DFT results

hexagonal FeLuO3 (P63cm) was studied in RPBE, where its calculated bandgap equals 0.00 eV. When FeLuO3 (P63cm) is measured, the optical gap is 2.0 eV (give or take 0.1, taking the gap as direct, at an unstated temperature, by optical absorption, on a film).